Computed values

At the PBEsol level, AgCuCdGeSe2S2 [C2] shows a transverse speed of sound in a polycrystal of 1.964 km/s and an elastic Debye temperature of 233.8 K.

According to PBEsol, SrCuZn2Ga [Imm2] has a bulk modulus of 64 GPa.

Experimentally, O4SiZr (I41/amd) has a volume of 10.94 Å³/atom (diffraction). At the optPBE-vdW level, O4SiZr [#186] shows a volume of 23.9 Å³ per atom.

At the PET-OMat-S (machine-learned potential) level, Mg4STe3 [#160] (remark: without LO-TO splitting) shows a highest zone-center phonon of 351 cm⁻¹.